First-principles data

1. rosiaite-type NiSb2O6 in P-31m, at 4.5 GPa: r²SCAN volume 11 Å³/atom
2. Zn2HfSnO6 in R3: SevenNet-0 (machine-learned potential) volume 12 Å³/atom
3. Al4As3Ga2N3 in P3m1, +0.8% [1-100] uniaxial strain: PET-OMAD-S (machine-learned potential) volume 16 Å³/atom
4. AlLaO6Pt in P312, -1% (10-10) biaxial strain: MACE-MPA-0 (machine-learned potential) volume 13 Å³/atom
5. CsLaO6Sn2 in P4/mmm, -1% [001] uniaxial strain: r²SCAN volume 14 Å³/atom
6. alpha-strontium aluminate, -1.5% (010) biaxial strain: PET-OMat-S (machine-learned potential) volume 14 Å³/atom; vs experiment: unstrained SrAl2O4 (P21): volume = 13.71 Å³/atom (diffraction)
7. C6H8N2O2 in P21/c, at 1.5 GPa: rVV10 volume 8 Å³/atom; vs experiment: C6H8N2O2 (P21/c) at ambient pressure: volume = 9.31 Å³/atom (293 K, diffraction)
8. AgAu3In3Sb2 in I-4m2: GGA-PBEsol volume 23 Å³/atom
9. Pt4SiGe3 in Pm, -1% biaxial strain in the (100) plane: GGA-PBEsol volume 16 Å³/atom
10. Nb2Pt in I4/mcm: r²SCAN volume 18 Å³/atom
11. CHf4N in I41md: r²SCAN+rVV10 volume 16 Å³/atom
12. AlCdCl5 in Immm: GGA-PBEsol volume 24 Å³/atom
13. Co3Fe in Pm-3m: EAM (force field) volume 11 Å³/atom
14. Cs2KRbSe6 in Cm: MS0 volume 37 Å³/atom
15. Ag2Li2MoO4 in C2/m: GGA-PBEsol volume 12 Å³/atom
16. C22H17N in C2, at 3 GPa: rVV10 (remark: doubtful: the cell isn't fully relaxed) volume 8 Å³/atom; vs experiment: C22H17N (C2) at ambient pressure: volume = 9.67 Å³/atom (133 K, diffraction)
17. BaO2Sr in P4/mmm: HSE volume 19 Å³/atom
18. InN2Sc in P3m1, -1.2% [0001] uniaxial strain: GGA-PBEsol volume 14 Å³/atom
19. GeSi5Sn6 in P3m1: GGA-PBEsol volume 27 Å³/atom
20. Ag2F14Hf2Zn in C2/m, at 2.5 GPa: r²SCAN volume 13 Å³/atom
21. As2Sc4Se3 in C2/m, +1.5% [010] uniaxial strain: SG4 volume 22 Å³/atom
22. BiCl6MgRb in P312, at 1.5 GPa: DFT-LDA volume 27 Å³/atom
23. Mo3Nb3W2 in Immm: GGA-PBEsol volume 16 Å³/atom
24. Ag2Cu2Zn in R-3m: r²SCAN volume 14 Å³/atom
25. O6Si2Sn in C222, C222 ordered phase, 67% dissimilar pairs: GGA-PBEsol volume 16 Å³/atom
26. LaCuAg3Si2 in Amm2, +3% biaxial strain in the (001) plane: r²SCAN volume 19 Å³/atom
27. Ge4Pb2SeTe5 in C2/m: GGA-PBEsol volume 27 Å³/atom
28. Sc3CuO in Cmcm, at 1.5 GPa: r²SCAN volume 16 Å³/atom
29. Ge3Ti2Zr2 in C2/m: GGA-PBEsol volume 19 Å³/atom
30. Cu3LuO12V4 in Im-3: PET-OMat-S (machine-learned potential) volume 10 Å³/atom
31. S4Se2V3 in P3m1: r²SCAN+D3(BJ) volume 19 Å³/atom
32. CuKMgTe2 in P2/c: GGA-PBEsol volume 30 Å³/atom